First-principles data

triclinic Hg7InS6Cl5 (space group P-1) | HSE06+D3 | volume per atom 24.6 A^3/atom; vs experimental value: volume = 25.02 Å³/atom (293 K, diffraction)